First-principles data

When orthorhombic In2GaP2As [#71] is calculated with DFT (PBEsol) (remark: without LO-TO splitting), the highest zone-center phonon frequency is 252 cm-1.

When rhombohedral Sn7Si4C3 [#160] is calculated with PET-OMat-S (machine-learned potential) (remark: without LO-TO splitting), the highest zone-center phonon frequency is 752 cm-1.

When tetragonal IrCuMgGa [#119] is calculated with PET-MAD-S 1.6 (machine-learned potential) (remark: without LO-TO splitting), the highest zone-center phonon frequency is 328 cm-1.

When rhombohedral Li2InBiBr6 [#148] is calculated with r2SCAN meta-GGA (remark: without LO-TO splitting), the highest zone-center phonon frequency is 242 cm-1.

When tetragonal Al3Mo2Cu [#123] is calculated with DFT (PBEsol) (remark: without LO-TO splitting), the highest zone-center phonon frequency is 364 cm-1.

We ran rVV10 on Mn3FePd4 [P4/mmm] (remark: not the ground state; without LO-TO splitting) and found that its highest zone-center phonon frequency is 227 cm-1.

We ran PET-MAD-S 1.6 (machine-learned potential) on rhombohedral AlB4N3As2 [#160] (remark: without LO-TO splitting) and found that its highest zone-center phonon frequency is 1069 cm-1.

When TaFeNi2 [P4/mmm] is calculated with PET-OMat-S (machine-learned potential) (remark: without LO-TO splitting), the highest zone-center phonon frequency is 254 cm-1.

We ran r2SCAN meta-GGA on orthorhombic SrCuO2 [#65] (remark: without LO-TO splitting) and found that its highest zone-center phonon frequency is 540 cm-1. When SrCuO2 (Cmcm) is measured, the highest zone-centre phonon is 580 cm⁻¹ (single crystal, polarized far-infrared reflectivity fit).

When cubic ZrMnCoSn [#216] is calculated with PET-OMat-S (machine-learned potential) (remark: without LO-TO splitting), the highest zone-center phonon frequency is 227 cm-1.

We ran DFT (PBEsol) on tetragonal Cd3WN4 [#121] (remark: without LO-TO splitting) and found that its highest zone-center phonon frequency is 870 cm-1.

We ran PET-MAD-S 1.6 (machine-learned potential) on rhombohedral ordered SnS0.4Se0.2Te0.4 [#166] (remark: without LO-TO splitting) and found that its highest zone-center phonon frequency is 191 cm-1.